Calculated properties

With PBEsol, we obtain for orthorhombic RhCo11 (space group Pmm2) (+4.5% biaxial strain in (100), no Poisson relaxation) a mean NN distance of 2.495 angstrom, a shortest Rh–neighbor distance in the first coordination shell of 2.495 angstrom and a longest Rh–X distance (X = first-shell neighbor) of 2.613 angstrom.
Calculations on InGa2Sb3 (space group P3m1) with PBEsol yield a cell volume per atom of 30.6 Å³/atom.
With PBEsol, we obtain for monoclinic NbW2SnSi5 (space group Cm) a cell volume per atom of 14.7 Å³/atom.
Calculations on trigonal ReWS2Se2 (space group P3m1) with PBE+D3(BJ) yield a ΔE_f of -0.50 eV per atom.
Calculations on Ag4CuAuIn2 (space group Pmm2) with SevenNet-0 (machine-learned potential) (remark: without LO-TO splitting) yield a highest-frequency Γ mode without LO–TO splitting of 147 1/cm.
Calculations on TiSiC2 (space group Pm) with PET-OMat-S (machine-learned potential) yield a minimum optical phonon frequency ω_min at the Γ point (imaginary modes negative) of 95.32 1/cm.
With PBEsol, we obtain for tetragonal LaYAl2O6 (space group I-42m) (+2.4% strain applied along the [110] axis) a cell volume per atom of 10.6 Å³/atom.
With PBE, we obtain for rhombohedral Ni3SO6 (space group R3) ((0001)-plane biaxial strain: -0.75%) (remark: not the ground state) a strain perpendicular to the (0001) plane of 0.431 %.
With PBE+D3, we obtain for monoclinic ordered In0.8Al0.2N (space group C2/m) (+2% biaxial strain in (001), no Poisson relaxation) (remark: doubtful: the gap is so narrow that the bands may be inverted) a directionally averaged hole effective mass (harmonic mean) of 0.628 m_0.
Calculations on B1 gallium(III) phosphide with SevenNet-l3i5 (machine-learned potential) yield a cell volume per atom of 16.6 Å³/atom. When GaP (F-43m) is measured, the volume is 20.24 Å³/atom (diffraction).
Calculations on trigonal LuYO3 (space group P3m1) with LDA yield a conduction-band effective mass of 0.80 m_0.
With PBE, we obtain for rhombohedral TiTa2NbCo8 (space group R3m) a density of states within about 0.4 eV of the Fermi energy of 1.399 states/eV per atom, a spin polarization around the Fermi energy of -9.36 % and a max. atomic spin moment m_s of 0.353 μB.
With r²SCAN+rVV10, we obtain for orthorhombic AlB7As8 (space group Imm2) a conduction-band effective mass of 0.33 m_0.
With PBEsol, we obtain for rhombohedral Zn2HfSnO6 (space group R3) (+0.5% strain applied along the [11-20] axis) a calculated band gap E_g of 2.62 eV.
Calculations on tetragonal V2ZnAl (space group P4/mmm) with SCAN yield a calculated band gap E_g of 0.00 eV.
With PBEsol, we obtain for monoclinic In5AlSb4As2 (space group Cm) a ΔE_f of -0.11 eV per atom.